Calculated properties

IrPt3Si4 in Pm | DFT-PBEsol | DOS within ~0.2 eV of E_F: 0.238 states/eV per atom
WMoTe4 in P-6m2 | GLLB-SC | theoretical bandgap: 1.09 eV
InGaS3 in R3c | SevenNet-0 (machine-learned potential) | ΔE_f: -0.48 eV atom⁻¹
thortveitite-type Mg2As2O7 in C2/m, -2% uniaxial strain along [100] | PET-OMat-S (machine-learned potential) | volume: 12.2 Å³ per atom; vs observed: unstrained Mg2As2O7 (C2/m): volume 11.77 Å³/atom (diffraction)